With PBE, we obtain for Al3NPAs [#156] a lattice constant a of 3.688 Å, a lattice constant c of 9.158 Å, a density of 3.092 g/cm³ and a mean distance to the nearest neighbour of 2.163 Å. Calculations on Al8As7Sb [#25] with PBEsol yield a lattice constant a of 4.064 Å, a lattice constant b of 8.132 Å, a lattice constant c of 11.46 Å, a density of 3.780 g/cm³ and a mean distance to the nearest neighbour of 2.470 Å. With PBE, we obtain for ScInN2 [#12] a lattice constant a of 10.82 Å, a lattice constant b of 3.270 Å, a lattice constant c of 5.639 Å, a density of 6.332 g/cm³, a mean distance to the nearest neighbour of 2.280 Å and a β of the conventional cell of 99.25 °. With PBE, we obtain for YMn6Ge6 [#191] a lattice constant a of 5.189 Å and a lattice constant c of 8.131 Å. Experimentally, it has a = 5.233, c = 8.153 Å. Calculations on Sn2GeSi7 [#8] (+2% biaxial strain in the (010) plane) with PBE yield a lattice constant a of 21.38 Å, a lattice constant b of 4.008 Å, a lattice constant c of 5.853 Å, a density of 3.486 g/cm³, a mean distance to the nearest neighbour of 2.452 Å and a shortest distance from Si to its first shell of neighbours of 2.407 Å. With r2SCAN+D3(BJ), we obtain for WMo3S6Se2 [#8] (at 6 GPa) a lattice constant a of 24.29 Å, a lattice constant b of 3.153 Å, a lattice constant c of 5.457 Å, a density of 6.694 g/cm³, a mean distance to the nearest neighbour of 2.401 Å and a shortest distance from Se to its first shell of neighbours of 2.498 Å. Calculations on Na2YV5O15 [#65] with PBE+U yield a lattice constant a of 9.865 Å, a lattice constant b of 14.51 Å and a lattice constant c of 3.756 Å. With PBE, we obtain for Ga2AlN3 [#146] (-1.2% biaxial strain in the (0001) plane) a lattice constant a of 5.454 Å, a lattice constant c of 15.62 Å, a density of 5.162 g/cm³, a mean distance to the nearest neighbour of 1.918 Å, a shortest distance from Ga to its first shell of neighbours of 1.938 Å and a longest distance from Ga to its first shell of neighbours of 1.976 Å. Calculations on TiMoN2 [#187] (-2.4% uniaxial strain along [1-100]) with PBE yield a lattice constant a of 2.847 Å, a lattice constant c of 5.440 Å, a density of 7.357 g/cm³, a mean distance to the nearest neighbour of 2.125 Å, a shortest distance from N to its first shell of neighbours of 2.117 Å and a longest distance from N to its first shell of neighbours of 2.157 Å. Calculations on CdHgZn2Te4 [R3m] (+2.25% biaxial strain in the (0001) plane) with PBEsol yield a lattice constant a of 4.542 Å, a lattice constant c of 43.02 Å, a density of 6.185 g/cm³, a mean distance to the nearest neighbour of 2.707 Å, a shortest distance from Cd to its first shell of neighbours of 2.800 Å and a longest distance from Cd to its first shell of neighbours of 2.812 Å. With PBE+D3(BJ), we obtain for Sn4S5Se3 [#156] a lattice constant a of 3.725 Å, a lattice constant c of 23.60 Å, a density of 5.106 g/cm³, a mean distance to the nearest neighbour of 2.631 Å, a shortest distance from Se to its first shell of neighbours of 2.691 Å and a longest distance from Se to its first shell of neighbours of 2.698 Å. With r2SCAN, we obtain for pyrite-type HAlO2 a lattice constant a of 4.755 Å, a density of 3.705 g/cm³, a mean distance to the nearest neighbour of 1.373 Å, a shortest distance from O to its first shell of neighbours of 1.180 Å and a longest distance from O to its first shell of neighbours of 1.180 Å. Measurements on HAlO2 (diaspore, Pnma) find a density of 3.4 g/cm³ (specific gravity). Calculations on Mn3ZnC [#221] (no spin) with PBEsol yield a lattice constant a of 3.728 Å, a density of 7.763 g/cm³ and a mean distance to the nearest neighbour of 2.018 Å. In the lab, Mn3ZnC (cubic, Pm-3m) shows a = 3.924 Å (298 K). Calculations on TiTa3NbC5 [#160] (-2% uniaxial strain along [0001]) with PBEsol yield a lattice constant a of 3.142 Å, a lattice constant c of 37.46 Å, a density of 11.56 g/cm³, a mean distance to the nearest neighbour of 2.195 Å, a shortest distance from Nb to its first shell of neighbours of 2.215 Å and a longest distance from Nb to its first shell of neighbours of 2.223 Å. With PBEsol, we obtain for PbGe [#186] a lattice constant a of 4.454 Å, a lattice constant c of 7.332 Å, a density of 7.378 g/cm³ and a mean distance to the nearest neighbour of 2.731 Å. With PBE+D3(BJ), we obtain for W2Mo2S3Se5 [#156] (-1.6% biaxial strain in the (0001) plane) a lattice constant a of 3.179 Å, a lattice constant c of 25.14 Å, a density of 7.929 g/cm³, a mean distance to the nearest neighbour of 2.460 Å, a shortest distance from W to its first shell of neighbours of 2.405 Å and a longest distance from W to its first shell of neighbours of 2.527 Å. Calculations on Al7As4Sb3 [#160] (+0.5% biaxial strain in the (0001) plane) with PBE yield a lattice constant a of 4.225 Å, a lattice constant c of 71.98 Å, a density of 3.823 g/cm³, a mean distance to the nearest neighbour of 2.539 Å, a shortest distance from Al to its first shell of neighbours of 2.487 Å and a longest distance from Al to its first shell of neighbours of 2.685 Å. With PBEsol, we obtain for Sn3GeO8 [I-42m] (at 15 GPa) a lattice constant a of 4.868 Å, a lattice constant c of 10.27 Å, a density of 7.596 g/cm³, a mean distance to the nearest neighbour of 1.913 Å, a shortest distance from Sn to its first shell of neighbours of 1.994 Å and a longest distance from Sn to its first shell of neighbours of 2.149 Å. Calculations on HfSSe [P3m1] with PBE+D3(BJ) yield a lattice constant a of 3.660 Å, a lattice constant c of 5.913 Å, a density of 7.009 g/cm³, a mean distance to the nearest neighbour of 2.583 Å, a shortest distance from Hf to its first shell of neighbours of 2.540 Å and a longest distance from Hf to its first shell of neighbours of 2.671 Å. With rev-vdW-DF2, we obtain for WMoTe4 [#187] (+1% biaxial strain in the (0001) plane) a lattice constant a of 3.571 Å, a lattice constant c of 14.01 Å, a density of 8.480 g/cm³, a mean distance to the nearest neighbour of 2.741 Å, a shortest distance from W to its first shell of neighbours of 2.743 Å and a longest distance from W to its first shell of neighbours of 2.743 Å. With PBE+D3(BJ), we obtain for TiF2Br2 [#65] (+2% biaxial strain in the (010) plane) a lattice constant a of 3.988 Å, a lattice constant b of 15.94 Å, a lattice constant c of 3.983 Å, a density of 3.222 g/cm³, a mean distance to the nearest neighbour of 2.155 Å and a shortest distance from Br to its first shell of neighbours of 2.398 Å. Calculations on In2AlPSb2 [#8] (-0.8% biaxial strain in the (001) plane) with PBE yield a lattice constant a of 14.49 Å, a lattice constant b of 4.369 Å, a lattice constant c of 12.57 Å, a density of 4.874 g/cm³, a mean distance to the nearest neighbour of 2.637 Å and a shortest distance from P to its first shell of neighbours of 2.425 Å. Calculations on BaSrHfZrO6 [#166] (+2% uniaxial strain along [1-100]) with PBEsol yield a lattice constant a of 5.943 Å, a lattice constant c of 28.55 Å, a density of 6.824 g/cm³, a mean distance to the nearest neighbour of 2.242 Å, a shortest distance from O to its first shell of neighbours of 2.063 Å and a longest distance from O to its first shell of neighbours of 2.103 Å. Calculations on Cd2Sn4S3Se3 [#10] (+2% biaxial strain in the (100) plane) with PBEsol yield a lattice constant a of 6.936 Å, a lattice constant b of 4.172 Å, a lattice constant c of 10.06 Å, a density of 5.888 g/cm³, a mean distance to the nearest neighbour of 2.831 Å and a shortest distance from Se to its first shell of neighbours of 2.707 Å.